First-principles data

When SrNbSbO6 (No. 8) (at the lattice parameters of BaNbSbO6) is calculated with DD-r²SCANH, the calculated min. direct gap is 5.921 eV.
We ran HSE06 on In6AlN7 (I-4m2) and found that its calculated min. direct gap is 0.859 eV.
We ran r²SCANh on Pt2SSe (P-4m2) and found that its calculated min. direct gap is 1.231 eV.
When NaPt2S3 (R-3m) (on the lattice of NaPt2Se3) is calculated with GW (G0W0 from HSE06), the calculated min. direct gap is 2.275 eV.
When FeRu3Ga12 (No. 38) ((001) biaxial strain, ε = +3.6%) is calculated with HISS, the calculated min. direct gap is 1.224 eV, the strain energy per atom is 32.77 meV/atom and the mean biaxial stress (tension positive) is 8.200 GPa.
When Zr2PtS4Se2 (No. 156) is calculated with LDA, the calculated min. direct gap is 0.877 eV.
When tetragonal CHN is calculated with DD-RSH-CAM, the calculated min. direct gap is 12.04 eV.
We ran PBEsol on Pb3SeTe2 (No. 164) and found that its calculated min. direct gap is 0.497 eV.
We ran LDA on Sb2S3 (P21/c) (-1.6% biaxial strain in the (010) plane) and found that its calculated min. direct gap is 1.377 eV. In experiments on unstrained Sb2S3 (Pnma), the smallest direct gap is 1.72 eV (single crystal, direct, optical absorption).
When Cs2TiBr5I (I4mm) is calculated with r²SCANh+SOC, the calculated min. direct gap is 1.906 eV.
When CdGa4P4Se (R3m) (-0.5% uniaxial strain along [0001]) is calculated with HSE06, the calculated min. direct gap is 2.155 eV.
When KPdO6Br (No. 149) is calculated with HSE06, the calculated min. direct gap is 3.258 eV.
When HfZrS3Te (No. 8) ((100) biaxial strain, ε = -0.75%) is calculated with HSE06+D3(BJ) (remark: doubtful: the gap is so narrow that the bands may be crossed or inverted), the calculated min. direct gap is 0.308 eV.
We ran PBEsol on Al4P3Sb (Amm2) (-1% uniaxial strain along [100]) and found that its calculated min. direct gap is 0.346 eV.
When BiSeBr (No. 186) ((0001) biaxial strain, ε = +1.5%) is calculated with HSE06+D3, the calculated min. direct gap is 2.004 eV, the strain energy per atom is 2.913 meV/atom and the mean biaxial stress (tension positive) is 0.954 GPa. Experimentally, BiSeBr (Pnma) has a smallest direct gap of 1.54 eV (film, room-temperature photoluminescence peak).
We ran PBEsol+D3(BJ) on MgZn5Se6 (No. 25) and found that its calculated min. direct gap is 1.331 eV.
We ran HSE06 on Y3Sc2Ga2N7 (R-3m) (on the lattice of Y3Sc2Al2N7) and found that its calculated min. direct gap is 1.889 eV.
When SrAl2Te4 (I422) (-0.75% biaxial strain in the (001) plane) is calculated with ωB97X, the calculated min. direct gap is 6.598 eV.
When K5H4F (R-3m) is calculated with AM05, the calculated min. direct gap is 3.608 eV.
When AgNCO (No. 63) ((100) biaxial strain, ε = -2%) is calculated with Hartree-Fock, the calculated min. direct gap is 11.54 eV.
We ran mBEEF on rhombohedral KNbO3 (No. 160) (+3% shear deformation between [11-20] and [1-100]) and found that its calculated min. direct gap is 4.160 eV.
When K2PtF4Cl2 (No. 139) is calculated with r²SCAN-L, the calculated min. direct gap is 1.852 eV.
When CsRbV2N4 (No. 216) is calculated with HSE06, the calculated min. direct gap is 1.320 eV.
When BiSb3S6 (No. 6) is calculated with HSE06+D3(BJ), the calculated min. direct gap is 0.977 eV.